{"compound": "Pd2Ga intermetallic", "space_group": "Pnma", "system": "wavelength: 633, thickness: 10", "method": "r²SCAN", "yellowness (b*)": 7, "C*ab": 7, "solar absorption efficiency of a flat surface [%]": 37, "visible light transmittance of a film 10 nm thick [%]": 26, "spectral width of the hyperbolic region [eV]": 0.00, "reflectivity difference ΔR between polarisations at λ = 633 nm [points]": 5}
{"compound": "LiGaGe (lithium gallium germanide)", "space_group": "P6_3mc", "method": "r²SCAN+rVV10", "atomic volume [Å³/atom]": 17, "lab value": "volume 17.07 Å³/atom (diffraction)"}
{"compound": "half-Heusler ZrPtSn", "method": "r²SCAN+rVV10", "formation energy per atom [eV/atom]": -1.2}
{"compound": "Ac2Zr3O9 (actinium zirconium oxide)", "space_group": "P-1", "method": "r²SCAN", "remark": "without LO-TO splitting", "maximum zone-center phonon frequency (no LO-TO splitting) [cm^-1]": 764}
{"compound": "RbSn2F5 (rubidium tin fluoride)", "space_group": "Fmm2", "method": "HSE06", "computed band gap Eg [eV]": 4.4}
{"compound": "PbGaI5 (lead gallium iodide)", "space_group": "P4/n", "method": "r²SCAN+rVV10, averaged at 300 K", "direction-averaged hole mass [m₀]": 0.45}
{"compound": "OsRhIr6", "space_group": "Fm-3m", "method": "r²SCAN", "TDDFT absorption depth at 30.4 nm [nm]": 15.1, "TDDFT absorption depth at 58.4 nm [nm]": 3.5, "TD-DFT reflectivity R at λ = 30.4 nm [%]": 2.74, "TD-DFT reflectivity R at λ = 58.4 nm [%]": 29.8}
{"compound": "AlPN2", "space_group": "Cc", "system": "temperature: 300, bands: hse06, carriers: holes, doping: 19", "method": "derived from HSE06 and from r²SCAN's bands fitted to HSE06's (with spin-orbit coupling)", "computed band-gap energy (incl. SOC) [eV]": 3.15}
{"compound": "KNb3S6", "space_group": "P21/m", "system": "wavelength: 555, thickness: 200", "method": "PBEsol", "lowest of the three principal plasma energies [eV]": 0.05, "middle principal plasma frequency normalised by the highest": 0.90, "555 nm reflectivity [%]": 25, "quasi-static Q_LSPR (−ε1/ε2) at 555 nm": 0.00, "L* colour parameter": 57, "a* (CIE 1976 L*a*b*)": -2}
{"compound": "BaTiO2S", "space_group": "P4mm", "method": "r²SCAN", "mass density [g/cm3]": 4.55, "atomisation energy per atom [eV/atom]": 5.85}
{"compound": "Li4BaAl intermetallic", "space_group": "R-3m", "method": "r²SCAN", "mass density [g/cm3]": 2.00, "atomisation energy per atom [eV/atom]": 2.04}
{"compound": "Cu2In intermetallic", "space_group": "Fd-3m", "method": "r²SCAN", "α²F-weighted log-average phonon energy from r2SCAN [meV]": 11.7, "λ⟨ω²⟩ (r2SCAN) [meV²]": 51}
{"compound": "Li2Ba3CuAs3 (lithium barium copper arsenide)", "space_group": "P-6m2", "system": "gap: HSE06, wavelength: 589, thickness: 500", "method": "an independent-particle absorption spectrum (PBE, shifted to HSE06's gap)", "computed offset of the absorption edge above Eg [eV]": 0.09, "variation of the optical absorption onset with polarisation [eV]": 0.43, "absorption coefficient at 589 nm [per μm]": 12.91, "photovoltaic efficiency limit for an absorber thickness of 500 nm [%]": 29.8}
{"compound": "Au3TaTe4 (gold tantalum telluride)", "space_group": "P-43m", "method": "HSE06", "computed band gap Eg [eV]": 1.8}
{"compound": "Li2HgCd", "space_group": "F-43m", "method": "PBEsol", "mass density [g/cm3]": 7.59, "DOS(EF) [per eV per atom]": 0.31}
{"compound": "AuSiP", "space_group": "P6_3mc", "method": "HSE06", "computed minimum direct band gap [eV]": 1.62}
{"compound": "Cs2Sn2O3 (cesium tin oxide)", "space_group": "I2_13", "method": "r²SCAN+rVV10", "mass density [g/cm3]": 5.18, "energy above the convex hull of competing phases [meV per atom]": -47, "atomisation energy per atom [eV/atom]": 4.06, "lab value": "Cs2Sn2O3 (orthorhombic, Pnma): density 4.84 g/cm³"}
{"compound": "MgH2 (magnesium hydride)", "space_group": "Pa-3", "system": "(2 0 1) face", "method": "r²SCAN", "surface energy γ [J m⁻²]": 0.6}
{"compound": "SrMgPt intermetallic", "space_group": "Pnma", "method": "r²SCAN", "mass density [g/cm3]": 7.07, "energy above the convex hull of competing phases [meV per atom]": -35, "atomisation energy per atom [eV/atom]": 3.86, "DOS(EF) [per eV per atom]": 0.31}
{"compound": "LiTiTe2 (lithium titanium telluride)", "space_group": "P-3m1", "method": "r²SCAN+rVV10", "formation energy per atom [eV/atom]": -1.0}
{"compound": "YAl2 intermetallic", "space_group": "P6_3/mmc", "method": "r²SCAN", "mass density [g/cm3]": 3.91, "energy above the convex hull of competing phases [meV per atom]": 16, "atomisation energy per atom [eV/atom]": 4.33, "DOS(EF) [per eV per atom]": 0.60, "lab value": "YAl2 (Fd-3m): density 3.933 g/cm³ (X-ray density)"}
{"compound": "K2Na3Au5H15 (potassium sodium gold hydride)", "space_group": "Fmmm", "method": "HSE06", "computed minimum direct band gap [eV]": 1.52}
{"compound": "Ca2Mg3Al", "space_group": "P63/mmc", "method": "r²SCAN", "atomic volume [Å³/atom]": 26}
{"compound": "Ag2HgSI2", "space_group": "Cmc2_1", "method": "r²SCAN+rVV10", "mass density [g/cm3]": 6.34, "energy above the convex hull of competing phases [meV per atom]": 5, "atomisation energy per atom [eV/atom]": 2.44, "lab value": "Ag2HgSI2 (orthorhombic): density 6.35 g/cm³ (X-ray density)"}